Computed values

Task: estimate the hybrid DFT (HSE06) result for BaSrZrTiO6 (F-43m).
Answer: theoretical band gap 3.88 eV

Q: What does HSE06@PBE give for GeSiO4 (I41md)?
A: The theoretical band gap is 4.59 eV.

Task: estimate the HSE06@PBE result for a (10-10)-oriented cinnabar mercury(II) telluride surface (P3121) (10.9 Å slab).
Answer: theoretical band gap 1.47 eV
Experimentally, bulk HgTe (F-43m) has a band gap of 0 eV (a semimetal, at an unstated temperature).

Q: What does PBE0@PBE give for TaIrS4 (Pmn21) (remark: doubtful: the step to a band edge, which was taken from another method's bands, may not hold here)?
A: The theoretical band gap is 1.69 eV.

Q: What does HSE06@PBE give for NaNbO3 (Pm-3m)?
A: The theoretical band gap is 3.49 eV.
In the lab, it shows a band gap of 3.29 eV (cubic perovskite).

Q: What does PBE+D3(BJ) give for a (11-20)-oriented AlInCO surface (P3m1) (8.5 Å slab)?
A: The theoretical band gap is 0.00 eV.

Q: What does HSE06@PBE give for a freestanding sheet of β-gallium monoselenide (P63/mmc) (2-layer-thick film)?
A: The theoretical band gap is 2.26 eV.
In experiments on GaSe (P63/mmc), the band gap is 3.0 eV (film, doped, 2 layers, 77 K, scanning tunnelling spectroscopy).

Q: What does DFT-PBE give for a (1 0 0)-oriented matlockite-type SrFCl surface (10.4 Å slab)?
A: The theoretical band gap is 5.15 eV.

Task: estimate the HSE06@PBE result for a freestanding sheet of Ga2SeS (P63mc) (4-layer-thick film).
Answer: theoretical band gap 1.87 eV

Task: estimate the hybrid DFT (HSE06) result for AuLi2CsS2 (C2/m).
Answer: theoretical band gap 3.54 eV

Q: What does DFT-PBE give for a (1 0 0)-oriented tetragonal tungstia surface (P4/ncc) (8.0 Å slab)?
A: The theoretical band gap is 1.86 eV.
In experiments on bulk WO3 (phase not stated), the band gap is 2.8 eV (indirect, approximate).

Q: What does DFT (r2SCAN) give for the (1 0 0) surface plane of copper germanium telluride (Cu2GeTe3) (Imm2) (6.4 Å slab)?
A: The theoretical band gap is 0.00 eV.

Q: What does DFT (LDA) give for Cd2TeSe (P-4m2)?
A: The theoretical band gap is 0.25 eV.

Q: What does GW (G₀W₀@PBE) give for AlIn4P4Sb (I-4)?
A: The theoretical band gap is 1.38 eV.

Q: What does hybrid DFT (HSE06) give for Pt3Ca2O8 (R-3m)?
A: The theoretical band gap is 2.91 eV.

Task: estimate the PBE+D3 result for a freestanding sheet of BiSbSeTe2 (R3m) (layer count 1).
Answer: theoretical band gap 0.97 eV

Task: estimate the hybrid DFT (HSE06) result for InSe (R3m).
Answer: theoretical band gap 1.06 eV
Experiment gives it a band gap of 1.32 eV (rhombohedral, indirect).

Task: estimate the PBE0@PBE result for the (010) surface of Si2GeN4 (P21/m) (5.9 Å film).
Answer: theoretical band gap 3.73 eV

Q: What does DFT-PBE give for a sheet of PbMnCl2I2 (P2/m) (2 layers)?
A: The theoretical band gap is 2.07 eV.

Q: What does DFT-PBE give for In2Sr (P63/mmc)?
A: The theoretical band gap is 0.00 eV.

Q: What does PBE+D3 give for a freestanding sheet of α-tin(II) oxide (2-layer-thick film)?
A: The theoretical band gap is 1.03 eV.
In experiments on SnO (P4/nmm), the optical gap is 4.2 eV (nanostructure, 1 layer, electron energy-loss onset).

Q: What does DFT (r2SCAN) give for a (1 0 0)-oriented ThCr2Si2-type Ir2LaSi2 surface (4.1 Å slab)?
A: The theoretical band gap is 0.00 eV.
Experimentally, bulk Ir2LaSi2 (P4/nmm) has a band gap of 0 eV (a metal, no gap).

Task: estimate the HSE06@PBE result for a (1 1 0)-oriented CsBrF surface (I4/mmm) (12.1 Å slab).
Answer: theoretical band gap 3.90 eV

Q: What does DFT-PBEsol give for a (11-20)-oriented ZnHgMgTe3 surface (P3m1) (4.5 Å slab)?
A: The theoretical band gap is 2.06 eV.

Q: What does DFT (r2SCAN) give for a (100)-cut slab of AlAu (~13 Å thick, outermost Al replaced by Pb)?
A: The theoretical band gap is 0.00 eV.

Q: What does DFT-PBEsol give for a (11-20)-oriented Mn2STe surface (R3m) (4.2 Å slab) (remark: doubtful: the gap is so narrow that the bands may be crossed or inverted)?
A: The theoretical band gap is 0.10 eV.

Task: estimate the DFT-PBE result for a (11-20)-oriented GeSi3 surface (R3m) (hydrogen-terminated film, 7.8 Å thick).
Answer: theoretical band gap 1.33 eV

Task: estimate the DFT-PBE result for SnHfPb4Sb2O13 (Cm).
Answer: theoretical band gap 1.45 eV

Task: estimate the DFT-PBEsol result for SnGeO4 (Cmmm).
Answer: theoretical band gap 0.56 eV

Q: What does DFT-PBEsol give for Ga5Al3In2N10 (Pm)?
A: The theoretical band gap is 0.75 eV.

Q: What does HSEsol give for the (110) surface of chalcopyrite CuGaSe2 (I-42d) (12.0 Å film)?
A: The theoretical band gap is 1.75 eV.
In experiments on bulk CuGaSe2 (chalcopyrite, I-42d), the band gap is 1.67 eV.

Q: What does HSE06@PBE give for α-plumbous oxide?
A: The theoretical band gap is 2.02 eV.
In experiments on it, the band gap is 1.9 eV (litharge (α, tetragonal)).